First-principles data

- monoclinic Zn2Y2Cu2As3P (Cm), -1% biaxial strain in the (001) plane: DFT-r2SCAN unit-cell edge length a 14.91 Å, b-axis lattice constant 4.020 Å, unit cell dimension c 7.053 Å, mass per unit volume 6.093 g/cm^3, mean nearest-neighbour distance 2.521 Å, shortest center-to-vertex distance in the Y coordination polyhedron 2.821 Å
- orthorhombic AuCu2Zn (Pmmm): DFT-r2SCAN unit-cell edge length a 2.801 Å, b-axis lattice constant 3.477 Å, unit cell dimension c 5.562 Å, mass per unit volume 11.94 g/cm^3, mean nearest-neighbour distance 2.591 Å
- Al2WO6 (P-31m), -2.4% biaxial strain in the (0001) plane: DFT-r2SCAN unit-cell edge length a 4.641 Å, unit cell dimension c 4.353 Å, mass per unit volume 6.826 g/cm^3, mean nearest-neighbour distance 1.874 Å, shortest center-to-vertex distance in the Al coordination polyhedron 1.869 Å, distance from aluminum to the furthest atom in its first coordination sphere 1.869 Å
- hexagonal Ti2Nb3CN4 (P-6m2): DFT-PBEsol unit-cell edge length a 2.937 Å, unit cell dimension c 13.92 Å, mass per unit volume 7.066 g/cm^3, mean nearest-neighbour distance 2.178 Å
- chalcopyrite ZnGeP2, +1.2% biaxial strain in the (001) plane: DFT-r2SCAN unit-cell edge length a 5.510 Å, unit cell dimension c 10.61 Å, mass per unit volume 4.122 g/cm^3, mean nearest-neighbour distance 2.348 Å, shortest center-to-vertex distance in the Zn coordination polyhedron 2.374 Å, distance from zinc to the furthest atom in its first coordination sphere 2.374 Å [expt.: unstrained ZnGeP2 (chalcopyrite, I-42d): a = 5.465, c = 10.771 Å (298 K), density 4.17 g/cm³]
- orthorhombic RuGa2 (Fddd), at 3 GPa: DFT-HSE06 unit-cell edge length a 4.698 Å, b-axis lattice constant 8.111 Å, unit cell dimension c 8.645 Å, mass per unit volume 9.700 g/cm^3, mean nearest-neighbour distance 2.544 Å, shortest center-to-vertex distance in the Ru coordination polyhedron 2.544 Å [expt.: RuGa2 (orthorhombic TiSi2 type, Fddd): a = 8.19, c = 8.712 Å (ceramic, powder XRD, on the paper's own axes)]
- triclinic PN2F5 (P1): rVV10 (remark: doubtful) unit-cell edge length a 4.702 Å, b-axis lattice constant 4.971 Å, unit cell dimension c 5.568 Å
- trigonal HfZrPtTe6 (P3m1): r2SCAN+D3(BJ) unit-cell edge length a 3.986 Å, unit cell dimension c 19.02 Å, mass per unit volume 7.810 g/cm^3, mean nearest-neighbour distance 2.823 Å